Computed values

compound & space group & method & volume per atom [Å3/atom] & experimental value \\
\hline
Cu5In3 & P-6m2, #187 & DFT-PBE & 16.7 & - \\
ordered CdSe0.5Te0.5 & R-3m, #166 & DFT-PBE & 26.3 & - \\
V3Ti3Al2C4 & P3m1 & MACE-MPA-0 (machine-learned potential) & 11.8 & - \\
body-centered cubic Pt & - & GFN1-xTB (tight binding) & 17.2 & Pt (Fm-3m): volume 15.08 Å³/atom (diffraction) \\